We ran DFT-r2SCAN on Sn3GeO8 [R-3] and found that its cell volume per atom is 10 Å3/atom. We ran r²SCAN+rVV10 on ScAlGe [I4/mmm] and found that its electronic density of states near the Fermi level (within about 0.2 eV) is 0.373 states/eV per atom. When KSrRhF6 [P312] (+1.5% biaxial strain in the (11-20) plane) is calculated with DFT-HSE06, the calculated band gap E_g is 4.5 eV. We ran DFT-r2SCAN on SrNi2F6 [P-31m] (remark: doubtful) and found that its electron effective mass is 6.41 m0. We ran DFT-PBEsol on Hf2PdIn [P4/mmm] (fixed Hf2CuIn cell) and found that its ρ_ph(300 K) in the ab plane is 30.58 μΩ-cm, its phonon-limited resistivity along the c axis at 300 K is 23.73 μΩ-cm, its e-ph coupling constant is 0.472 and its electron mean free path (EMFP) at 300 K is 4.768 nm. When HfRhAs [F-43m] (fixed TiRhAs cell) is calculated with DFT-r2SCAN, the low-frequency dielectric constant is 19. When In6NP2As3 [P3m1] (+2% (0001) biaxial strain, out-of-plane dimension fixed) is calculated with DFT-r2SCAN, the ΔE vs. the undeformed cell is 9.366 meV atom⁻¹ and the mean biaxial stress (tension positive) is 2.832 GPa. When Y2Co2Cu [Immm] is calculated with DFT-HSE06 (remark: doubtful: the cell isn't fully relaxed), the formation enthalpy is -0.1 eV atom⁻¹. We ran DFT-PBEsol on Sc3In3GaN7 [R3m] (biaxial ε_∥ = +0.5%, (0001) plane) (remark: without LO-TO splitting) and found that its top zone-centre optical mode is 628 cm-1. When Ti2Mo2C3 [I4/mmm] is calculated with PET-OMat-S (machine-learned potential), the bulk modulus B is 231 GPa. When VWSi2C4 [P3m1] (on the lattice of HfWSi2C4) is calculated with DFT-PBEsol (remark: without LO-TO splitting), the top zone-centre optical mode is 697 cm-1. We ran mBEEF on Sr2MgS3 [P-3m1] and found that its formation enthalpy is -2.1 eV atom⁻¹. We ran DFT-r2SCAN on zinc-blende AlAs [F-43m] (-1.5% biaxial strain in the (001) plane) and found that its cell volume per atom is 22 Å3/atom. When unstrained AlAs (F-43m) is measured, the volume is 22.67 Å³/atom (diffraction). When Cd2Mg2STeSe2 [Amm2] is calculated with DFT-PBEsol, the bulk modulus B is 47 GPa. We ran MACE-MPA-0 (machine-learned potential) on Sr4Ir2Pt2C3N [Fmmm] and found that its formation enthalpy is -0.3 eV atom⁻¹. When AgRu7 [P4/mmm] (fixed AgCu7 cell) is calculated with HSE12, the calculated band gap E_g is 0.0 eV. We ran DFT (LDA) on PbZnSnTe3 [Imm2] (on the lattice of PbCdSnTe3) and found that its electronic density of states near the Fermi level (within about 0.2 eV) is 0.229 states/eV per atom. We ran rev-vdW-DF2 on Pd3In [Pm-3m] and found that its cell volume per atom is 16 Å3/atom. We ran DFT (LDA) on RuPt2Al4 [R-3m] (remark: doubtful: it includes the strain energy of another functional's geometry) and found that its formation enthalpy is -1.0 eV atom⁻¹. We ran DFT (LDA) on AlB2-type calcium disilicide (P = 5 GPa) and found that its electronic density of states near the Fermi level (within about 0.2 eV) is 0.464 states/eV per atom and its average v_F is 6.309 10⁵ m/s. When BaRh2GaAs [I4mm] (biaxial ε_∥ = -0.5%, (100) plane) is calculated with SevenNet-0 (machine-learned potential), the cell volume per atom is 21 Å3/atom. When LaAg2Al2 [I4/mmm] is calculated with PBEsol+SOC, the frequency of the lowest Γ-point optical mode (negative values denote imaginary frequencies) is 58.41 cm-1. When Ga2In2Te5Se [Cm] is calculated with HSE06+D3(BJ), the calculated band gap E_g is 1.0 eV. We ran N12-SX on CsRbAl2S4 [C2] (uniaxial strain ε = -3% along [010]) and found that its calculated band gap E_g is 4.6 eV.